According to PBE+D3, CdZn2Te3 (space group P3m1) has a mh* (harmonic average over directions) of 0.180 m_e. At the PET-MAD-S 1.6 (machine-learned potential) level, ordered Si0.5Ge0.5 (space group R3m) (+2.4% biaxial strain in the (0001) plane, other dimensions held) (remark: without LO-TO splitting) shows a highest phonon wavenumber at q = 0 (without LO–TO splitting) of 433 cm-1. As measured, Si0.5Ge0.5 (diamond-type random alloy, Fd-3m) has a highest zone-centre phonon of 490 cm⁻¹ (film, 300 K, Raman scattering). According to GGA-PBE, YInN2 (space group P4/nmm) (+0.8% uniaxial strain along [110]) has a total energy per atom referenced to zero strain of 0.516 meV per atom and a stress along the uniaxial loading direction (positive for tension) of 1.564 GPa. According to GGA-PBE, Li4AsI (space group I4/mmm) has a mass per unit volume of 2.803 g/cc, a mean nearest-neighbour (NN) spacing of 2.834 angstrom, a cell length a of 6.046 angstrom, a lattice constant c of 7.443 angstrom and a mean distance d_avg of the 8 nearest atoms from the Li site of 2.928 angstrom. According to HSEsol, CuF2 (space group Pbca) (-1% uniaxial strain along [100]) has a calculated minimum direct band gap of 4.837 eV and a largest single-site spin moment (m_max) of 0.806 μB. When CuF2 (P21/c) is measured, the ordered moment is 0.75 μB (for Cu, at 1.9 K, by neutron diffraction, on a powder). According to GFN1-xTB (tight binding), ordered In0.75Ga0.25N (space group Pm) has a volume per atom of 16 Å3/atom. At the rev-vdW-DF2 level, LiCl (space group I4/mmm) shows a volume per atom of 20 Å3/atom. As measured, LiCl (Fm-3m) has a volume of 17.00 Å³/atom (diffraction). At the r²SCAN+D3(BJ) level, ordered MoSe0.5Te1.5 (space group P21/m) shows an enthalpy of formation of -0.4 eV atom⁻¹. According to r²SCAN, GeSb2Te4 (space group I-4m2) (at 2 GPa) has a volume per atom of 31 Å3/atom. At the DFT-LDA level, Ge2YGaTe5 (space group R3m) shows a volume per atom of 28 Å3/atom. At the HSE level, hexagonal WSi2 shows a calculated band gap Eg of 0.5 eV. In the lab, WSi2 (hexagonal, P6222) shows a band gap of 0.4 eV (film, from temperature dependence of resistivity, resistivity versus temperature). At the HSEsol level, LiCuBr2 (space group Pmn21) shows a calculated minimum direct band gap of 3.061 eV.